formula & symmetry & case & expt. & functional & remark & result \\
\hline
C3H3BrO2 & Cmc21 & at 1 GPa & - & OFR2 & - & hole effective mass m$_h$* harmonically averaged over directions 5.070 mₑ; median photon energy of the optical transitions 8.239 eV \\
CaLu$_2$O$_4$ & Fd-3m, No. 227 & - & - & DFT (PBEsol) & doubtful & hole effective mass m$_h$* harmonically averaged over directions 1.667 mₑ \\
NaClF$_6$ & R-3m, No. 166 & - & - & DFT-LDA & - & hole effective mass m$_h$* harmonically averaged over directions 3.358 mₑ \\
carbon dioxide & Pbcn, No. 60 & P = 3 GPa & - & r2SCAN+D3(BJ)-ATM & doubtful & hole effective mass m$_h$* harmonically averaged over directions 2.353 mₑ \\
wolframite-type magnesium tungstate & P2/c, No. 13 & uniaxial strain ε = -1.5% along [010] & - & TM & doubtful & hole effective mass m$_h$* harmonically averaged over directions 3.611 mₑ \\
Hg$_2$Be$_3$S$_4$Se & I-4m2, No. 119 & - & - & DFT (PBEsol) & - & hole effective mass m$_h$* harmonically averaged over directions 0.334 mₑ; Voigt–Reuss–Hill shear modulus 35.00 GPa; VRH-averaged elastic modulus E 91.16 GPa; elastic stiffness constant C$_{11}$ 125.8 GPa; elastic stiffness constant C$_{12}$ 35.07 GPa \\
anatase TiO2 & I41/amd & +0.75% shear strain between [001] and [110] & unstrained TiO2 (anatase, I41/amd): hole mass 0.8 m_e & vdW-DF-cx & doubtful & hole effective mass m$_h$* harmonically averaged over directions 1.406 mₑ \\
Sr$_2$BiSbO$_2$Te$_3$ & Cm, No. 8 & - & - & DFT (PBEsol) & doubtful & hole effective mass m$_h$* harmonically averaged over directions 0.305 mₑ \\
C$_8$H$_4$Cl$_2$N$_2$ & C2/c, No. 15 & - & - & r2SCAN+D3(BJ)-ATM & doubtful & hole effective mass m$_h$* harmonically averaged over directions 1.970 mₑ \\
bismuth tungstate & Aea2, No. 41 & biaxially strained by -4.5% in the (001) plane & - & GAM & - & hole effective mass m$_h$* harmonically averaged over directions 2.961 mₑ \\
Ga$_7$PAs$_6$ & R3m, No. 160 & same cell size and shape as Al$_7$PAs$_6$ & - & r2SCAN meta-GGA & - & hole effective mass m$_h$* harmonically averaged over directions 0.139 mₑ \\
C$_4$H$_{10}$Br$_2$CuN$_{10}$ & P-1, No. 2 & P = 4 GPa & - & HSE06+D3(BJ) & - & hole effective mass m$_h$* harmonically averaged over directions 2.092 mₑ; largest on-site spin moment 0.670 μB \\
Cs$_2$TlRhCl$_6$ & Fm-3m, No. 225 & - & - & HLE17 & doubtful & hole effective mass m$_h$* harmonically averaged over directions 5.307 mₑ \\
Li2GeF6 & P321 & - & - & HSE06 hybrid DFT & doubtful & hole effective mass m$_h$* harmonically averaged over directions 5.272 mₑ \\
Rb$_2$CaMgSb$_2$ & P-4m2, No. 115 & same cell size and shape as Rb$_2$CaMgBi$_2$ & - & vdW-DF3-opt2 & doubtful & hole effective mass m$_h$* harmonically averaged over directions 0.854 mₑ \\
elpasolite cesium sodium scandium chloride & - & same cell size and shape as Cs$_2$NaTbCl$_6$ & - & r2SCAN meta-GGA & doubtful & hole effective mass m$_h$* harmonically averaged over directions 2.038 mₑ \\
C6H8O4 & P1 & +2.4% biaxial strain in the (010) plane & - & SCAN+rVV10 & doubtful & hole effective mass m$_h$* harmonically averaged over directions 4.577 mₑ \\
Ga$_4$Se$_3$S & P6$_3$mc, No. 186 & P = 3 GPa & - & r2SCAN+D3(BJ) & - & hole effective mass m$_h$* harmonically averaged over directions 0.294 mₑ \\
CaGe$_4$O$_9$ & C2, No. 5 & under biaxial strain of +1% in the (010) plane, other dimensions fixed & - & DFT (PBEsol) & doubtful & hole effective mass m$_h$* harmonically averaged over directions 3.762 mₑ \\
C$_{16}$H$_{30}$Si$_2$ & P-1, No. 2 & - & - & DFT (PBEsol) & - & hole effective mass m$_h$* harmonically averaged over directions 3.131 mₑ \\
cubic cesium lead bromide & Pm-3m, No. 221 & uniaxial [001] strain of -4.5%, laterally clamped & unstrained CsPbBr3 (Pnma): hole mass 0.24 m_e (single crystal, angle-resolved photoelectron spectroscopy) & r2SCAN meta-GGA & - & hole effective mass m$_h$* harmonically averaged over directions 0.148 mₑ; E$_{strained}$ − E$_{unstrained}$ 16.09 meV atom⁻¹; uniaxial tensile stress (negative in compression) -2.933 GPa \\
InGaSe$_2$ & P3m1, No. 156 & - & - & TASK & - & hole effective mass m$_h$* harmonically averaged over directions 0.401 mₑ \\
InAl$_5$P$_2$As$_4$ & P3m1, No. 156 & - & - & DFT (PBEsol) & - & hole effective mass m$_h$* harmonically averaged over directions 0.263 mₑ; median photon energy of the optical transitions 4.242 eV \\
KNbO3 & P4mm & +3.6% shear strain between [110] and [001] & - & TPSS & doubtful & hole effective mass m$_h$* harmonically averaged over directions 1.503 mₑ \\
ICl3 & P-1 & at 1.5 GPa & - & r2SCAN+rVV10 & - & hole effective mass m$_h$* harmonically averaged over directions 1.970 mₑ \\
Tl$_6$AlGaPtO$_8$ & F-43m, No. 216 & - & - & DFT (PBEsol) & doubtful & hole effective mass m$_h$* harmonically averaged over directions 1.620 mₑ \\
CsHI2 & I4/mcm & -1.5% uniaxial strain along [100] & - & r2SCAN meta-GGA & - & hole effective mass m$_h$* harmonically averaged over directions 1.067 mₑ; E$_{strained}$ − E$_{unstrained}$ 0.319 meV atom⁻¹; uniaxial tensile stress (negative in compression) -0.159 GPa \\
germanium dibromide & P6$_3$mc, No. 186 & - & - & DFT (PBEsol) & doubtful & hole effective mass m$_h$* harmonically averaged over directions 1.669 mₑ \\
CsLuCl2Br2 & R3m & - & - & r2SCAN meta-GGA & - & hole effective mass m$_h$* harmonically averaged over directions 1.907 mₑ \\
orthorhombic potassium aluminate & - & biaxially strained by +0.8% in the (001) plane & - & HLE16 & doubtful & hole effective mass m$_h$* harmonically averaged over directions 4.764 mₑ \\
C$_2$H$_{12}$Ga$_2$N$_2$ & P2$_1$/c, No. 14 & P = 2 GPa & - & DFT-LDA & doubtful & hole effective mass m$_h$* harmonically averaged over directions 1.718 mₑ \\
TlInF6 & R-3 & - & - & TASK & doubtful & hole effective mass m$_h$* harmonically averaged over directions 2.170 mₑ \\